First-principles data

zircon-type BiVO4, W_V, with 12.5% tungsten by PBEsol => calculated width of the largest electronic gap close to E_F 2.539 eV, calculated occupied-unoccupied gap 0.000 eV
ZrTiGe4O12 (C2), neutral Li_i, 36-site supercell by SCAN+rVV10 => cell spin magnetic moment 1 μ_B, largest atomic spin magnetic moment 0.841 μ_B
Y2Hf2N3 (C2/m), (001) surface, 16.4 Å film by r2SCAN+SOC (remark: doubtful: it includes the strain energy of another functional's geometry) => E_surf 1.8 J/m^2
Rb2LaOsO6 (rubidium lanthanum osmium oxide) (Fm-3m), (110) slab, d_slab = 6.0 Å by r²SCAN => workfunction 3.3 eV
Ba2YSnO6 (barium yttrium tin oxide) (Fm-3m) by PBEsol => lattice parameter a 8.500 Å
PdAu4In intermetallic, (100) thin film, film thickness ~9 Å, plane indexed on the ordered lattice, Ag replacing the outermost Au atoms by PBEsol (remark: doubtful) => mean density of states in a window of roughly ±0.2 eV centred on E_F 0.476 states/eV per atom
Heusler FeCo2Ga, Cr_Fe, with 25% chromium by HISS => mean density of states in a window of roughly ±0.4 eV centred on E_F 0.338 states/eV per atom, spin polarization near E_F -19.15 %, cell spin magnetic moment 27.65 μ_B, largest atomic spin magnetic moment 3.758 μ_B
angelellite (Fe4As2O11) by HSE06 (remark: not the ground state) => largest atomic spin magnetic moment 4.261 μ_B; vs lab value: ordered moment = 3.34 μB (for Fe, neutron powder diffraction)